- B2 W₀.₅Mo₀.₅ [Pm-3m, cubic]: optB88-vdW (remark: doubtful) Fermi-surface average of v_F 5.912 10⁵ m/s
- tetragonal IrCuAl₄ [I422, tetragonal]: PET-OMAD-S (machine-learned potential) (remark: without LO-TO splitting) highest-frequency Γ mode without LO–TO splitting 337 cm-1
- cubic TiMo [Pm-3m, cubic]: GGA-PBE E_f -0.02 eV/atom
- cubic Li₂RhAl [F-43m, cubic], same cell size and shape as Li₂AgAl: PET-OMAD-S (machine-learned potential) lowest ω_opt(Γ) (< 0 if imaginary) 165.9 cm-1
- B3 AlAs: LDA volume 22.4 A^3/atom; vs experimental value: volume = 22.67 Å³/atom (diffraction)
- BeMgZnTe3 [P3m1]: GGA-PBEsol theoretical lowest direct band-gap energy E_dir 1.770 eV
- trigonal RhCuAl₂ [P3m1, trigonal]: PET-MAD-S 1.6 (machine-learned potential) bulk modulus K 123 GPa
- MgAl2O4 spinel [Fd-3m]: GGA-PBEsol theoretical electronic band gap 5.22 eV
- CsBr [Pm-3m], on the lattice of CsCl: AM05 bulk modulus K 26 GPa; vs experimental value: unstrained CsBr (phase not stated): bulk modulus = 15.8 GPa (298 K, adiabatic, from single-crystal elastic constants, ultrasonic)
- D022 VAl₃ [I4/mmm, tetragonal]: GGA-PBEsol elastic-constant Debye temperature T_D 707.6 K
- tetragonal ordered Ga₀.₅Al₀.₅Sb [P-4m2, tetragonal]: GGA-PBE (remark: without LO-TO splitting) highest-frequency Γ mode without LO–TO splitting 312 cm-1
- tetragonal WGeSi [I4mm, tetragonal]: r²SCAN density of states N(E) averaged over approximately E_F ± 0.2 eV 0.102 states/eV per atom, free-carrier plasma energy averaged over all directions 2.610 eV, Drude ħω_p (ab-plane component) 2.510 eV, c-axis Drude plasma frequency 2.798 eV, ρ × λ (directional average) 52.60 10⁻¹⁶ Ω m², basal-plane resistivity scaling figure of merit (ρ_0λ) 56.57 10⁻¹⁶ Ω m²
- hexagonal Na₃Sb [P6₃/mmc, hexagonal]: r²SCAN hole conductivity effective mass (directional harmonic mean) 0.352 m_0
- half-Heusler VFeSb: GGA-PBEsol cell length a 5.722 Å, crystal density 8.102 g/cm^3, average distance from each atom to its closest neighbor 2.478 Å, shortest bond length from Fe to its first coordination sphere 2.478 Å, largest Fe–ligand distance in the first coordination shell 2.478 Å; vs experimental value: a = 5.823 Å (MgAgAs type (half-Heusler))
- Ca2PI [R-3m], -2.4% biaxial strain in the (11-20) plane, other dimensions held: GGA-PBEsol theoretical lowest direct band-gap energy E_dir 1.577 eV
- rhombohedral RbLaO₂ [R-3m, rhombohedral]: LAK volume 20.2 A^3/atom; vs experimental value: volume = 19.82 Å³/atom (diffraction)